Simulation summary

Crystal  Symmetry  Case  Theory  Calculated band gap [eV]  lab value
Ge$_{2}$S$_{6}$Sn  No. 5  -  r²SCAN  2.01  -
AgAl$_{3}$Na$_{2}$O$_{6}$  No. 12  -  PBE0  4.62  -
Ag$_{3}$Au(001) surface  No. 12  thickness t = 9.8 Å  PBE  0.00  -
wurtzite SZn(11-20) surface  -  thickness t = 5.8 Å  HSE06@PBE  3.84  bulk SZn (2H, P63mc): band gap 3.91 eV (2 K, gap at Gamma)
Al$_{2}$AsP(010) surface  No. 8  thickness t = 6.0 Å  PBE+D3  0.32  -
tiemannite (HgSe)  -  (110) facet, thickness t = 10.9 Å  r²SCAN  0.53  bulk HgSe (F-43m): band gap 0.0 eV (zero-gap material)
CsRbO  F-43m  -  HSE06@PBE  3.10  -
LaYO3  P3m1  (11-20) surface, 7.6 Å film  HSE06@PBE  4.27  -
In$_{2}$O$_{7}$Si$_{2}$(110) surface  No. 12  thickness t = 10.3 Å  HSE06@PBE  4.37  -
GaAlAs2  P3m1  (11-20) surface, 12.0 Å film  HSE06@PBE  1.83  -
Li3N-type NNa$_{3}$(11-20) surface  -  thickness t = 4.4 Å  AM05  0.00  -
Hf2SSe3  Pm  -  PBE0@PBE  1.96  Hf2SSe3 (alloy, P-3m1): band gap 1.35 eV (300 K, optical absorption edge)